With DSH, we obtain for Ag2HgGeS4 (space group I-42m, #121) (-1% biaxial strain in the (001) plane) a theoretical smallest direct gap of 1.645 eV.
Calculations on AlN (aluminium nitride) (space group R3m, #160) (+1.6% uniaxial strain along [0001], other dimensions held) with DFT-HSE06 yield a theoretical smallest direct gap of 5.482 eV. As measured, AlN (F-43m) has a smallest direct gap of 5.93 eV (film, spectroscopic ellipsometry).
Calculations on Mg3ZnO4 (space group Imm2, #44) with DFT-r2SCAN yield a longest distance from Zn to its first shell of neighbours of 2.161 Å.
With MACE-MPA-0 (machine-learned potential), we obtain for Lu5ScTaO12 (space group P1, #1) a transverse speed of sound in a polycrystal of 2.823 km/s and an elastic Debye temperature of 402.3 K.
Calculations on MoPt2-type VNi2 with DFT-PBEsol yield an electron-phonon coupling constant λ of 0.361 and an electrons' mean free path at 300 K of 5.650 nm.
Calculations on Y3PdAg2 (space group P-3m1, #164) with DFT-PBEsol yield a lowest optical phonon at the zone centre (negative if imaginary) of 43.77 cm⁻¹.
With optB88-vdW, we obtain for TiWAl (space group I4mm, #107) a density of states within about 0.2 eV of the Fermi level of 1.093 states/eV per atom, a mean Fermi velocity of 2.236 10⁵ m/s, an elastic constant C11 of 190.7 GPa, an elastic constant C12 of 193.9 GPa, an elastic constant C13 of 116.6 GPa and an elastic constant C33 of 216.4 GPa.
With DFT (LDA), we obtain for LiMgCuSn (space group F-43m, #216) a density of states within about 0.2 eV of the Fermi level of 0.166 states/eV per atom, a mean Fermi velocity of 8.335 10⁵ m/s, a shear modulus (Hill average) of 35.17 GPa, a Young's modulus (Hill average) of 90.55 GPa, an elastic constant C11 of 92.13 GPa and an elastic constant C12 of 60.31 GPa.
Calculations on Nb2IrPd (space group P4/mmm, #123) with WC yield an energy of formation of -0.46 eV/atom.
With DFT-r2SCAN, we obtain for BeZn3S4 (space group R3m) (+0.8% uniaxial strain along [1-100]) a static permittivity of 8.4.
With DFT-r2SCAN, we obtain for AuZn (space group Pmma) a density of states within about 0.4 eV of the Fermi level of 0.220 states/eV per atom, a Drude plasma energy (mean over directions) of 9.609 eV and a resistivity times mean free path, ρλ (mean over directions) of 8.302 10⁻¹⁶ Ω m².
Calculations on Ge3SnO8 (space group P2/m) with DFT (LDA) yield a theoretical smallest direct gap of 1.446 eV.
With DFT-r2SCAN, we obtain for Sr2ZrAlO6 (space group Fm-3m, #225) (on the lattice of Sr2TiAlO6) a mean distance to the nearest neighbour of 2.028 Å and a mean distance from the Zr site to its 6 nearest neighbours of 2.021 Å.
Calculations on NbSnPt2Se8 (space group P2/m, #10) with r²SCAN+rVV10 yield an energy of formation of -0.51 eV/atom.
Calculations on Fr4ZnAsP (space group R3m, #160) with DFT-r2SCAN yield a mean electron mass of 0.23 m_e.
Calculations on Ti2InN (space group R3m) (on the lattice of Hf2InN) with DFT-r2SCAN yield a density of states within about 0.2 eV of the Fermi level of 0.595 states/eV per atom and a mean Fermi velocity of 2.841 10⁵ m/s.
With DFT-PBEsol, we obtain for ScRhPtZn (space group F-43m, #216) a density of states within about 0.2 eV of the Fermi level of 0.453 states/eV per atom, a mean Fermi velocity of 3.792 10⁵ m/s, a Drude plasma energy (mean over directions) of 3.973 eV and a resistivity times mean free path, ρλ (mean over directions) of 16.06 10⁻¹⁶ Ω m².
With MS-B86bl, we obtain for Ti2VBi (space group P4/mmm) a volume of 17.8 Å³/atom.
With PET-OMAD-S (machine-learned potential), we obtain for LiS (dilithium disulfide) (space group P-6m2, #187) a volume of 16.3 Å³/atom.
With DFT-r2SCAN, we obtain for Y2In2S (space group R-3m) (+2% biaxial strain in the (0001) plane, other dimensions held) a density of states within about 0.2 eV of the Fermi level of 0.600 states/eV per atom, an energy relative to the unstrained cell of 7.432 meV/atom and a mean in-plane stress, positive in tension of 2.135 GPa.
With DFT (LDA), we obtain for Ba2Ag2S2Se (space group C2/m, #12) a hole mass (harmonic mean over directions) of 0.675 m_e.
With rVV10, we obtain for PtTiNb2S8 (space group P3m1, #156) (+1.2% biaxial strain in the (0001) plane) a volume of 20.2 Å³/atom.
Calculations on LiVN2 (space group I-42d) with DFT-PBEsol yield an elastic Debye temperature of 583.5 K.
With DFT-r2SCAN, we obtain for PtPd2Au (space group P4/mmm) (on the lattice of PtPd2Cu) a resistivity from phonons at 300 K (in the basal plane) of 4.561 μΩ cm, a resistivity from phonons at 300 K (along c) of 4.969 μΩ cm, an electron-phonon coupling constant λ of 0.251 and an electrons' mean free path at 300 K of 18.07 nm.